Computed values

When Fe5SiB2 (I4/mcm) is measured, the net moment is 1.13 μB/atom (at 5 K, from the magnetisation in 5 T, on a polycrystal). Fe$_{5}$SiB$_{2}$ [I4/mcm] was studied in r²SCAN, where its net spin moment equals 1.41 μ_B/atom.
Within r²SCAN, Cu$_{2}$Ga$_{2}$O$_{5}$ [P$\bar{1}$] is found to have a mean atomic volume of 10.4 A^3/atom.
Within r²SCAN, RaOs$_{2}$O$_{6}$ [P$\bar{1}$] is found to have a decomposition energy ΔE$_{d}$ (compound minus competing phases) of -37 meV per atom.
La$_{3}$Os$_{3}$O$_{11}$ [Pn$\bar{3}$] was studied in r²SCAN, where its shear modulus equals 83 GPa and its elastic modulus equals 215 GPa.
Nb2RuRh4Pt [I4/mmm] was studied in r²SCAN, where its ρ equals 12.69 g cm⁻³, its decomposition energy ΔE$_{d}$ (compound minus competing phases) equals 22 meV per atom, its E$_{coh}$ per atom equals 6.37 eV/atom and its electronic density of states at the Fermi level N(E$_{F}$) equals 0.57 per eV per atom.
Mg$_{2}$Zr$_{5}$O$_{12}$ [P$\bar{1}$] was studied in r²SCAN, where its ρ equals 5.20 g cm⁻³, its decomposition energy ΔE$_{d}$ (compound minus competing phases) equals 44 meV per atom and its E$_{coh}$ per atom equals 7.01 eV/atom.
titanium niobium oxide [C2/c] (spin-unpolarized) was studied in r²SCAN+rVV10, where its mean atomic volume equals 11.4 A^3/atom.
GeMoO$_{5}$ [P2$_{1}$/c] was studied in r²SCAN+rVV10, where its ρ equals 5.71 g cm⁻³ and its E$_{coh}$ per atom equals 5.42 eV/atom.
Within r²SCAN, ZrTi$_{2}$C [R$\bar{3}$m] is found to have a formation energy from the elements of -0.53 eV/atom.
Within r²SCAN, SrNiC [C2/m] is found to have a formation energy from the elements of -0.12 eV/atom.
Within PBEsol+DMFT at 600 K, TiVN2 [I41/amd] (double counting: following, bands: pbesol, kelvin: 600) is found to have a DMFT magnetic-ion character of the band-edge states (lesser of the two edge values, 0 if there is no gap or a broad band defines it) of 0.00 %.
Experiment gives TaAs2 (NbAs2 type, C2/m) a density of 10.34 g/cm³ (X-ray density, X-ray diffraction). Within r²SCAN, tantalum diarsenide [Immm] is found to have a ρ of 10.01 g cm⁻³, an E$_{coh}$ per atom of 5.02 eV/atom and an electronic density of states at the Fermi level N(E$_{F}$) of 0.101 per eV per atom.